{"compound": "trinickel phosphide", "space_group": "I-4", "method": "PBEsol", "isotropic modulus of rigidity [GPa]": 64.7, "Young's modulus (isotropic average) [GPa]": 178, "effective isotropic Poisson ratio": 0.371, "elastic tensor component C11 [GPa]": 297, "elastic tensor component C12 [GPa]": 203, "elastic tensor component C13 [GPa]": 189}
{"compound": "A15 trimolybdenum silicide", "space_group": "Pm-3n", "method": "MS2", "isotropic modulus of rigidity [GPa]": 141, "Young's modulus (isotropic average) [GPa]": 359, "effective isotropic Poisson ratio": 0.276, "elastic tensor component C11 [GPa]": 506, "elastic tensor component C12 [GPa]": 148, "elastic tensor component C13 [GPa]": 148, "experimental value": "Young's modulus 294.2 GPa (293 K), C11 505 GPa (single crystal, nanoindentation)"}
{"compound": "K2Hg(CN)4", "space_group": "Fd-3m", "method": "B3LYP", "isotropic modulus of rigidity [GPa]": 3.75, "Young's modulus (isotropic average) [GPa]": 10.4, "effective isotropic Poisson ratio": 0.383, "elastic tensor component C11 [GPa]": 21.1, "elastic tensor component C12 [GPa]": 11.7, "elastic tensor component C13 [GPa]": 11.7}
{"compound": "sanmartinite (zinc tungsten oxide)", "method": "r2SCANh", "isotropic modulus of rigidity [GPa]": 56.7, "Young's modulus (isotropic average) [GPa]": 152, "effective isotropic Poisson ratio": 0.345, "elastic tensor component C11 [GPa]": 250, "elastic tensor component C12 [GPa]": 113, "elastic tensor component C13 [GPa]": 128}
{"compound": "GGG", "space_group": "Ia-3d", "method": "BLYP", "isotropic modulus of rigidity [GPa]": 74.9, "Young's modulus (isotropic average) [GPa]": 191, "effective isotropic Poisson ratio": 0.274, "elastic tensor component C11 [GPa]": 232, "elastic tensor component C12 [GPa]": 94.9, "elastic tensor component C13 [GPa]": 94.9, "experimental value": "shear modulus 88.3 GPa (garnet, 298 K, Hill average of single-crystal stiffnesses), Young's modulus 222 GPa (garnet), Poisson's ratio 0.282 (garnet, single crystal, 293 K, Hill average of single-crystal constants, adiabatic, ultrasonic pulse), C11 287.03 GPa (garnet, single crystal, 293 K), C12 114.9 GPa (garnet, single crystal, 293 K, sample labelled [110])"}
{"compound": "lutetium nickel borocarbide", "space_group": "I4/mmm", "method": "HSE06+D3", "isotropic modulus of rigidity [GPa]": 81.4, "Young's modulus (isotropic average) [GPa]": 217, "effective isotropic Poisson ratio": 0.331, "elastic tensor component C11 [GPa]": 307, "elastic tensor component C12 [GPa]": 176, "elastic tensor component C13 [GPa]": 164, "experimental value": "C11 293.9 GPa (77 K, ultrasonic phase method), C12 163.4 GPa (77 K, ultrasonic phase method)"}
{"compound": "L12 scandium trialuminide", "space_group": "Pm-3m", "method": "r2SCAN0", "isotropic modulus of rigidity [GPa]": 85.3, "Young's modulus (isotropic average) [GPa]": 198, "effective isotropic Poisson ratio": 0.162, "elastic tensor component C11 [GPa]": 211, "elastic tensor component C12 [GPa]": 41.4, "elastic tensor component C13 [GPa]": 41.4, "experimental value": "shear modulus 68 GPa, Young's modulus 166 GPa (295 K), Poisson's ratio 0.22 (L1_2, 298 K)"}
{"compound": "half-Heusler titanium cobalt antimonide", "method": "revPBE+D3", "isotropic modulus of rigidity [GPa]": 87.7, "Young's modulus (isotropic average) [GPa]": 223, "effective isotropic Poisson ratio": 0.271, "elastic tensor component C11 [GPa]": 299, "elastic tensor component C12 [GPa]": 93.3, "elastic tensor component C13 [GPa]": 93.3, "experimental value": "Young's modulus 196 GPa (half-Heusler, polycrystal, spark plasma sintered, PEM)"}
{"compound": "β-nickel monoaluminide", "method": "r2SCAN", "isotropic modulus of rigidity [GPa]": 84.9, "Young's modulus (isotropic average) [GPa]": 220, "elastic tensor component C11 [GPa]": 236, "elastic tensor component C12 [GPa]": 151, "elastic tensor component C13 [GPa]": 151, "elastic tensor component C33 [GPa]": 236, "experimental value": "shear modulus 76 GPa, Young's modulus 193 GPa (polycrystal, 295 K), C11 212 GPa (B2, single crystal, 298 K), C12 143 GPa (B2, single crystal, 298 K)"}
{"compound": "hexagonal tantalum diboride", "method": "HSEsol", "isotropic modulus of rigidity [GPa]": 230, "Young's modulus (isotropic average) [GPa]": 561, "effective isotropic Poisson ratio": 0.222, "elastic tensor component C11 [GPa]": 668, "elastic tensor component C12 [GPa]": 146, "elastic tensor component C13 [GPa]": 222, "experimental value": "shear modulus 228 GPa (powder), Young's modulus 478 GPa (ceramic, 298 K, extrapolated to zero porosity)"}
{"compound": "AlB2-type hafnium diboride", "space_group": "P6/mmm", "method": "revTPSS", "isotropic modulus of rigidity [GPa]": 261, "Young's modulus (isotropic average) [GPa]": 591, "effective isotropic Poisson ratio": 0.131, "elastic tensor component C11 [GPa]": 629, "elastic tensor component C12 [GPa]": 65.2, "elastic tensor component C13 [GPa]": 135, "experimental value": "shear modulus 223 GPa (ceramic), Young's modulus 500 GPa (polycrystal), Poisson's ratio 0.12 (polycrystal)"}
{"compound": "sphalerite-type cadmium(II) selenide", "method": "r2SCANh", "isotropic modulus of rigidity [GPa]": 15.7, "Young's modulus (isotropic average) [GPa]": 42.8, "effective isotropic Poisson ratio": 0.365, "elastic tensor component C11 [GPa]": 64.6, "elastic tensor component C12 [GPa]": 46.8, "elastic tensor component C13 [GPa]": 46.8, "experimental value": "CdSe (F-43m): Young's modulus 53 GPa (film, on GaSb (211)B substrate, nanoindentation); CdSe (P63mc): shear modulus 15.3 GPa, Poisson's ratio 0.37"}
{"compound": "wolframite indium orthoniobate", "method": "optB88-vdW", "isotropic modulus of rigidity [GPa]": 63.2, "Young's modulus (isotropic average) [GPa]": 168, "effective isotropic Poisson ratio": 0.332, "elastic tensor component C11 [GPa]": 242, "elastic tensor component C12 [GPa]": 139, "elastic tensor component C13 [GPa]": 140}
{"compound": "vanadium aluminium carbide MAX phase", "space_group": "P6_3/mmc", "method": "r2SCAN", "isotropic modulus of rigidity [GPa]": 138, "elastic tensor component C12 [GPa]": 88.0, "elastic tensor component C33 [GPa]": 346, "experimental value": "shear modulus 116 GPa (polycrystal, ultrasonic speeds of sound)"}
{"compound": "NaCaB5O6(OH)6·5H2O", "space_group": "P-1", "method": "revTPSS", "isotropic modulus of rigidity [GPa]": 16.2, "Young's modulus (isotropic average) [GPa]": 41.2, "effective isotropic Poisson ratio": 0.276, "elastic tensor component C11 [GPa]": 69.1, "elastic tensor component C12 [GPa]": 13.6, "elastic tensor component C13 [GPa]": 14.9}
{"compound": "CsCl-type caesium iodide", "method": "vdW-DF2", "isotropic modulus of rigidity [GPa]": 6.95, "Young's modulus (isotropic average) [GPa]": 17.6, "effective isotropic Poisson ratio": 0.265, "elastic tensor component C11 [GPa]": 23.9, "elastic tensor component C12 [GPa]": 6.8, "elastic tensor component C13 [GPa]": 6.8, "experimental value": "shear modulus 7.4 GPa (298 K, Hill average of single-crystal elastic constants, ultrasonic), Young's modulus 18 GPa (cubic, polycrystal, 293 K), Poisson's ratio 0.27 (cubic, 293 K, polycrystal average from single-crystal data), C11 24.46 GPa (CsCl type, single crystal, 298 K), C12 6.7 GPa (CsCl type, single crystal, 298 K)"}